DFT results

With r2SCANh, we obtain for Pb5S2SeTe2 (space group I4mm) (+3% biaxial strain in the (110) plane, other dimensions held) a calculated band gap of 1.37 eV.
Calculations on C16H4I4N4 (space group P-1) with HSE06+D3 yield a calculated band gap of 2.03 eV.
With DFT-HSE06, we obtain for SnReS4 (space group C2/m) a calculated band gap of 0.00 eV.
With HSE06+D3(BJ), we obtain for C7H3IN4 (space group P21) (under 1.5 GPa pressure) a calculated band gap of 3.26 eV.
With r2SCAN+rVV10, we obtain for Sr2MgIn3 (space group Cm) a calculated band gap of 0.00 eV.
Calculations on n-decane (C10H22) (under 0.5 GPa pressure) with rVV10 yield a calculated band gap of 6.51 eV.
Calculations on Mg2Zn2SSe3 (space group P-421m) with MS2 yield a calculated band gap of 2.45 eV.
With DFT-r2SCAN, we obtain for Pb2SeTe (space group Imma) a calculated band gap of 0.46 eV. Measurements on PbSe0.5Te0.5 (alloy, Fm-3m) find a band gap of 0.3 eV (300 K, optical gap).
With DFT-PBEsol, we obtain for Co2AgRu4 (space group Imm2) a calculated band gap of 0.00 eV.
With DFT-HSE06, we obtain for Zr3AlO (space group Cmcm) (under biaxial strain of +1.5% in the (001) plane, other dimensions fixed) a calculated band gap of 0.00 eV.
Calculations on NaCrO2 (space group C2/m) with DFT-HSE06 yield a calculated band gap of 4.86 eV.
Calculations on ScMn2Ga4 (space group I4/mmm) with MS-B86bl yield a calculated band gap of 0.00 eV.
With HSE06+D3(BJ), we obtain for Bi6S2Se2Te5 (space group C2/m) a calculated band gap of 0.94 eV.
With M11, we obtain for C4Cl3CoO4Sn (space group R3) a calculated band gap of 9.79 eV.
With r2SCAN+D3(BJ), we obtain for TaNb3S5Te3 (space group P3m1) a calculated band gap of 0.00 eV.
With DFT-HSE06, we obtain for La2WO6 (space group C2/m) a calculated band gap of 3.09 eV.
Calculations on PdFeCoNi (space group Pmmm) (under 3 GPa pressure) with LAK yield a calculated band gap of 0.00 eV.
Calculations on Sn6H18F2N2Pd (space group C2/m) (under 6 GPa pressure) with rVV10 yield a calculated band gap of 1.12 eV.
With PBEsol+SOC, we obtain for PuAsTe (space group P4/nmm) a calculated band gap of 0.00 eV.
Calculations on CePt4In (space group F-43m) ((001)-plane biaxial strain: -2%) with DFT-HSE06 yield a calculated band gap of 0.00 eV. Measurements on unstrained CePt4In (cubic, F-43m) find a band gap of 0 eV (a metal, no gap).
Calculations on RbPbBi (space group P63mc) ((11-20)-plane biaxial strain: +3%) with evGW0@r2SCAN yield a calculated band gap of 0.38 eV.
With DFT-r2SCAN, we obtain for Nb2Mo5 (space group C2/m) (+3% biaxial strain in the (001) plane) a calculated band gap of 0.00 eV.
Calculations on HfO2 (space group Pca21) with DFT-HSE06 yield a calculated band gap of 6.07 eV. In experiments on HfO2 (monoclinic, P21/c), the band gap is 5.7 eV.
With DD-r2SCANH, we obtain for PO2 (space group P21/c) a calculated band gap of 7.98 eV.